First-principles data

According to rev-vdW-DF2, CoNiGeSi (Pmc21) (-3% uniaxial strain along [100]) has a N(E) within ~0.2 eV of EF of 0.358 states/eV per atom. According to PBE+D3(BJ), wurtzite GaAs (P63mc) has an atomic volume of 23.3 Å3/atom. In experiments on GaAs (F-43m), the volume is 22.59 Å³/atom (diffraction). According to PET-OMAD-S (machine-learned potential), rutile GeO2 (P42/mnm, tetragonal) (+2.4% biaxial strain in the (001) plane, other dimensions held) has an energy relative to the unstrained structure of 13.99 meV/atom and a direction-averaged in-plane stress σip (positive for tension) of 9.048 GPa. According to PET-MAD-S 1.6 (machine-learned potential), rutile SnO2 (P42/mnm, tetragonal) has a C44 of 98.69 GPa and a ν_VRH of 0.290. Experimentally, SnO2 (P42/mnm) has a C44 of 103 GPa (single crystal, ultrasonic pulse superposition) and a Poisson's ratio of 0.291 (polycrystal, 293 K).